Calculated properties

- BiSmCuO4 (I4mm, tetragonal), +0.8% uniaxial strain parallel to [100]: PET-OMat-S (machine-learned potential) mean atomic volume 14.0 Å3/atom
- Al5C3N (P63/mmc, hexagonal), +2% uniaxial strain parallel to [0001]: DFT (PBE) mean atomic volume 11.5 Å3/atom; vs lab value: unstrained Al5C3N (P63mc): volume = 11.22 Å³/atom (diffraction)